DFT results

crystal  space group  case  observed  theory  remark  result
Mg2Zn4S3Se3  Pm  neutral interstitial Zn, 24 atoms/cell  -  GLLB-SC  doubtful  theoretical largest gap near EF 0.944 eV
In2Ti2O7  C2/m  -  -  HSE06  -  theoretical largest gap near EF 4.841 eV; theoretical electronic gap between occupied and empty levels 4.841 eV
SrPdPt2O6  Cmmm  Cu-on-Pd substitution, 1 of 4 replaced  -  HSE06  -  theoretical largest gap near EF 1.580 eV; theoretical electronic gap between occupied and empty levels 1.580 eV; net spin magnetisation per cell 1 μB; largest on-site spin moment 0.687 μB
SrClBr  P4/nmm  neutral interstitial Br, 24 atoms/cell  -  HISS  -  theoretical largest gap near EF 5.506 eV; theoretical electronic gap between occupied and empty levels 0.000 eV; net spin magnetisation per cell 1 μB; largest on-site spin moment 0.492 μB
ZrF4  -  sheet  -  LDA  -  theoretical largest gap near EF 5.652 eV; theoretical electronic gap between occupied and empty levels 5.652 eV
orthorhombic ZnSiN2  Pna21  Bi substituting for Zn, 1 in 8  -  optB86b-vdW  -  theoretical largest gap near EF 1.601 eV; theoretical electronic gap between occupied and empty levels 0.265 eV
Ga2Ti2O7  P2_1/c  Zn-on-Ga substitution, 1 of 8 replaced  -  SOGGA  -  theoretical largest gap near EF 2.772 eV; theoretical electronic gap between occupied and empty levels 0.200 eV
Al6C3N2  R-3m  -  -  PBE0  doubtful  theoretical largest gap near EF 1.154 eV
Sr2SiS4  Ama2  neutral S vacancy (5-fold site), 28-atom cell  Sr2SiS4 (P21/m): optical gap 4.35 eV (roughly, the onset of absorption, at an unstated temperature, by diffuse reflectance, on a powder)  r²SCAN0  -  theoretical largest gap near EF 3.883 eV; theoretical electronic gap between occupied and empty levels 3.883 eV
Rb2AgTaS4  P-1  -  -  HSE06  -  theoretical largest gap near EF 3.529 eV; theoretical electronic gap between occupied and empty levels 3.529 eV
Sn2TiO4  P4_2/mbc  Sc-on-Ti substitution, 1 of 4 replaced  Sn2TiO4 (P42/mbc): optical gap 1.5 eV (roughly, the onset of the photovoltage, at an unstated temperature, by surface photovoltage spectroscopy, on a powder)  PBEsol  -  theoretical largest gap near EF 1.015 eV; theoretical electronic gap between occupied and empty levels 0.000 eV
Ag3PSe4  Pmn2_1  Ti-on-P substitution, 1 of 4 replaced  -  r2SCAN  -  theoretical largest gap near EF 1.039 eV; theoretical electronic gap between occupied and empty levels 0.000 eV